First-principles data

When VSnS4 (Cmmm) is calculated with PET-OMat-S (machine-learned potential), the bulk modulus B is 77 GPa.
When rock-salt ZrN (Fm-3m) is calculated with DFT (r2SCAN), the bulk modulus B is 263 GPa. In experiments on ZrN (Fm-3m), the bulk modulus is 248 GPa.
When CoCu (Cm) is calculated with MEAM (force field), the bulk modulus B is 174 GPa.
When stannous oxide (SnO) (Pmn21) is calculated with r2SCAN+rVV10, the bulk modulus B is 22 GPa. Experimentally, SnO (P4/nmm) has a bulk modulus of 35 GPa.